Simulation summary

Crystal & Symmetry & Theory & Remark & Result & measured \\
\hline
tetragonal LaCuTa₂O₇Cl & P4/mmm, tetragonal & r²SCAN & - & average Bader charge of La 2.20 e; average Bader charge of Cu 1.22 e; average Bader charge of Ta 3.01 e; average Bader charge of O -1.26 e; average Bader charge of Cl -0.61 e & - \\
TmSb & Fm-3m & r2SCAN+rVV10 & - & unscreened plasma energy of the conduction electrons 2.43 eV; lowest plasmon energy 15.67 eV; opaque-surface solar absorptance α_sol 60 %; daylight transmittance of a 10 nm film 35 %; average interband contribution to Im(ε) in the 800–2500 nm range 7.8 & - \\
tetragonal LiLa₂Rh₄As₃ & P4̄m2, tetragonal & r²SCAN & - & atomic volume 18.1 Å³/atom & - \\
zircon-type thulium vanadate & - & HSE & 4f levels left out & calculated E_g^dir 4.47 eV & band gap 3.7 eV (optical measurement) \\
rhombohedral Cs₂PaW₃O₁₂ & R3̄m, rhombohedral & r²SCAN & - & (ρλ)_max (worst transport axis) 44.2 ×10⁻¹⁶ Ω m² & - \\
orthorhombic RbMgAuSe₂ & Cmme, orthorhombic & r2SCAN+rVV10 & - & atomic volume 27.6 Å³/atom & - \\
monoclinic Ba₂HgTeO₆ & C2/m, monoclinic & HSE & - & calculated band gap E_g 2.08 eV & - \\
Cu3Sn & P63/mmc & r²SCAN & - & g(E_F) 0.25 per eV per atom & - \\